Calculated properties

formula & symmetry & method & result & expt. \\
\hline
Ba$_{2}$RuN$_{3}$ & Cmce & r2SCAN & field gradient Vzz (Ru) -5.88 ×10²¹ V/m²; field gradient's asymmetry (Ru) 0.80; quadrupole coupling size (Ru) 65.4 MHz; highest NQR line (Ru) 17.9 MHz & - \\
C$_{20}$H$_{20}$F$_{6}$O$_{4}$PS$_{12}$ & P-1 & r2SCAN+rVV10 & volume 11.6 Å³/atom & volume = 12.20 Å³/atom (293 K, diffraction) \\
Sc$_{6}$AuC$_{4}$ & Cmcm & r2SCAN & mean Bader charge (Sc) 1.69 e; mean Bader charge (Au) -1.56 e; mean Bader charge (C) -2.15 e & - \\
CsPmSnS$_{3}$ & P2$_{1}$/m & r2SCAN+rVV10 & mean electron effective mass 0.53 m_e & - \\
La$_{2}$Au$_{3}$Ge & Fmmm & r2SCAN & permittivity at 633 nm (ε1) -2.0; permittivity at 633 nm (ε2) 14 & - \\
Y$_{3}$RuI$_{3}$ & P2$_{1}$/m & r2SCAN+rVV10 & electrons per atom (filled shells, Y 4d) 2.0; band centre from the Fermi level (filled shells, Y 4d) -2.57 eV; electrons per atom (filled shells, Ru 4d) 7.5; band centre from the Fermi level (filled shells, Ru 4d) -2.05 eV; electrons per atom (filled shells, I 5p) 5.3; band centre from the Fermi level (filled shells, I 5p) -4.65 eV & - \\
Rh$_{2}$ZrSi & Cmcm & r2SCAN & unscreened plasma energy of free electrons 3.70 eV; least unscreened plasma energy over polarisations 2.81 eV; sunlight absorbed by an opaque piece 44 %; daylight through a 10 nm film 19 %; mean interband ε2 from 800 to 2500 nm 32 & - \\
Ti$_{2}$Co$_{3}$Ni & R-3m & r2SCAN & Curie temperature 928 K; mean field temperature 1360 K; Curie Weiss temperature 1360 K; magnon bandwidth 1160 meV & - \\
Co$_{2}$Ni & P-3m1 & r2SCAN & volume 10.6 Å³/atom & - \\
BaCeGeO$_{5}$ & C2/c & r2SCAN & formation energy -2.90 eV/atom & - \\
DyTiSi & P4/nmm & r2SCAN & formation energy -0.74 eV/atom & - \\
Ca$_{2}$Rh$_{3}$As & R-3m & r2SCAN & mean Bader basin volume (Ca) 12.7 Å³; mean Bader basin volume (Rh) 20.4 Å³; mean Bader basin volume (As) 18.6 Å³ & - \\